DFT results

r2SCAN predicts that CoHf2O5 (Cmcm, orthorhombic) has a highest spin moment of any atom of 2.700 Bohr magnetons.
GW (G₀W₀@PBEsol) predicts that Al2SeS (Pmn21, orthorhombic) has a calculated band gap of 2.7 eV.
PET-MAD-S 1.6+D3(BJ) (machine-learned potential) gives trigonal Te a Hill-averaged shear modulus GH of 9.67 GPa, a VRH-averaged elastic modulus E of 25.34 GPa, an elastic constant C11 of 29.17 GPa, an elastic constant C12 of 11.72 GPa, an elastic constant C13 of 21.70 GPa and an elastic constant C33 of 48.37 GPa. As measured, it has a shear modulus of 16.7 GPa (polycrystal, 298 K), a Young's modulus of 41 GPa, a C11 of 32.8 GPa (trigonal, adiabatic), a C12 of 8 GPa, a C13 of 25.7 GPa (single crystal) and a C33 of 72.2 GPa (trigonal, single crystal).
PBE predicts that GeSn2N4 (P21/m, monoclinic) (+2% biaxial strain parallel to (001)) has a longest N bond length in the first coordination shell of 2.083 angstrom and a perpendicular strain ε⊥ along the (001) normal of -2.021 %.
HSE03 predicts that ScH2F (P4/mmm) has a calculated band gap of 3.4 eV.
PBE gives rock-salt MnTe (Fm-3m) (remark: not the ground state) a calculated band gap of 0.0 eV. Measurements on MnTe (NiAs type, P63/mmc) find a band gap of 1.27 eV.
GLLB-SC predicts that H2SeO3 (P1, triclinic) (2 GPa) (remark: doubtful) has a harmonic average of the effective mass of holes over crystal directions of 2.508 m0.
MEAM (force field) predicts that MnFe2 (Fmmm, orthorhombic) (-4.5% biaxial strain parallel to (001)) has an atomic volume of 11 Å³ per atom.